DFT results

Cd5Se3Te2 [R3m], +1.5% uniaxial strain along [0001] | r2SCAN | volume 31.5 Å³ per atom
lutetium gold silicide LuAuSi [P63/mmc] | MACE-MPA-0 (machine-learned potential) | volume 19.4 Å³ per atom [expt.: LuAuSi (P-6m2): volume = 18.79 Å³/atom (diffraction)]